Simulation summary

When Pb8Hf4Ti4SeO23 (space group P1) is calculated with HSE06 hybrid DFT, the computed largest energy gap near the Fermi level is 3.408 eV and the computed E_gap (HOMO-LUMO) is 3.408 eV.
We ran HSE06+D3(BJ) on Hf3ZrS7Se (space group Pm, no. 6) and found that its computed largest energy gap near the Fermi level is 1.571 eV and its computed E_gap (HOMO-LUMO) is 1.571 eV.
When an As-for-Si substitution (As_{Si}) in sillimanite (Al2SiO5) (1 in 4) is calculated with r2SCAN+D3(BJ)-ATM, the computed largest energy gap near the Fermi level is 2.209 eV and the computed E_gap (HOMO-LUMO) is 0.969 eV. In experiments on undoped Al2SiO5 (Pnma), the band gap is 9.1 eV (single crystal, XPS valence edge plus core-level electron energy loss onset).
We ran HSE06 hybrid DFT on a neutral Mo vacancy defect (Vac_{Mo}) in Na4MoN2O2 (space group P-1, no. 2) (36-atom cell) and found that its computed largest energy gap near the Fermi level is 2.857 eV and its computed E_gap (HOMO-LUMO) is 2.857 eV.
We ran BEEF-vdW on a Sn-for-Bi substitution (Sn_{Bi}) in Ba2Bi2O2Se3 (space group C2/m, no. 12) (1 in 6) (remark: doubtful: the moment doesn't fit the electron count, so bands are partly filled on this k-mesh) and found that its computed largest energy gap near the Fermi level is 0.886 eV and its computed E_gap (HOMO-LUMO) is 0.000 eV.
We ran r2SCAN meta-GGA on a K-for-Ag substitution (K_{Ag}) in Cs2AgBiCl6 double perovskite (space group Fm-3m, no. 225) (1 in 4) and found that its computed largest energy gap near the Fermi level is 2.239 eV and its computed E_gap (HOMO-LUMO) is 2.239 eV. As measured, undoped Cs2AgBiCl6 (Fm-3m) has a band gap of 2.8 eV (indirect).
We ran PBE0 on an In-for-Ta substitution (In_{Ta}) in B-Ta2O5 (space group C2/c, no. 15) (1 in 8) (remark: doubtful) and found that its computed largest energy gap near the Fermi level is 2.718 eV. In experiments on undoped Ta2O5 (phase not stated), the band gap is 4.0 eV (approximate).
When Zr substituting for Mg in MgAl2O4 (space group Cmcm) (1 in 6) is calculated with DD-PBE0, the computed largest energy gap near the Fermi level is 6.157 eV, the computed E_gap (HOMO-LUMO) is 1.949 eV, the total magnetization of the cell is 0.000 Bohr magnetons and the max. atomic spin moment ms is 0.039 Bohr magnetons.